DFT results

NaBeAs [P63/mmc] by r²SCAN+rVV10 -> density 3.21 g/cm³, energy above competing phases -115 meV/atom, cohesive energy 3.22 eV/atom [lab value: density = 3.16 g/cm³ (Ni2In type, directly measured density)]
rhombohedral barium hypomanganate (Ba<sub>3</sub>Mn<sub>2</sub>O<sub>8</sub>) [R-3m, no. 166] by a search for the first decomposition (r²SCAN+U), in part estimated by learned potentials (remark: the crystal is unstable) -> energy to give off O2 0.73 eV per molecule
triclinic K<sub>2</sub>Li<sub>3</sub>Mn<sub>4</sub>O<sub>10</sub> [P1, no. 1] by r²SCAN+U -> net magnetic moment 0.00 μB per atom
tetragonal dizirconium silicide (Zr<sub>2</sub>Si) [I4/mmm, no. 139] by DFT-r2SCAN -> density 5.98 g/cm³, cohesive energy 6.08 eV/atom, states at Fermi level 0.54 per eV per atom [lab value: Zr2Si (tetragonal, I4/mcm): density = 5.99 g/cm³ (theoretical density)]
trigonal CsBaLuI<sub>6</sub> [P312, no. 149] by DFT-PBE -> density 3.87 g/cm³, cohesive energy 3.19 eV/atom
rhombohedral RbGdSe<sub>2</sub> [R-3m, no. 166] by DFT-r2SCAN -> bulk modulus 38 GPa
1T-titanium(II) chloride by r²SCAN+rVV10 -> formation energy -1.86 eV per atom [lab value: formation enthalpy = -515.47 kJ/mol (single crystal, 298.15 K, reaction calorimetry)]
rhombohedral MnSn<sub>3</sub>Se<sub>4</sub> [R3, no. 146] by DFT-r2SCAN -> largest atomic moment 4.25 μB, magnetisation 0.00 T, lead of parallel spins over the best other order -22 meV per magnetic atom
tetragonal zinc germanium diarsenide (ZnGeAs<sub>2</sub>) [P-4m2, no. 115] by DFT-r2SCAN -> volume 22.5 Å³ per atom [lab value: ZnGeAs2 (I-42d): volume = 22.40 Å³/atom (diffraction)]
MgB2C2 [P-3m1] by DFT-PBE -> shear modulus 172 GPa, Young's modulus 409 GPa
full-Heusler Co<sub>2</sub>HfSi by DFT-r2SCAN -> density 10.39 g/cm³, energy above competing phases 70 meV/atom, cohesive energy 5.69 eV/atom, states at Fermi level 0.17 per eV per atom
Ba2BiO3I [P1] by r²SCANh -> theoretical least direct gap 4.22 eV, density 5.36 g/cm³